Co9AgCu2 [P-1] was studied in GGA-PBEsol, where its calculated E_gap equals 0.0 eV.
Within r²SCAN+rVV10, rhombohedral CrCl₃ [R3̄] is found to have a largest local magnetic moment (spin contribution) of 2.955 μ_B. When it is measured, the ordered moment is 2.86 μB (single crystal, for Cr, 5.5 K, single-crystal neutron diffraction).
Within GGA-PBEsol, Cu4P3S4 [P-1] (-2.4% biaxial strain in the (001) plane, other dimensions held) is found to have an energy relative to the unstrained structure of 8.962 meV atom⁻¹ and an average in-plane stress (tensile positive) of -3.350 GPa.
Within rev-vdW-DF2, P2Br3I3 [P-6] (at 3 GPa) is found to have a V/N of 29 Å3/atom.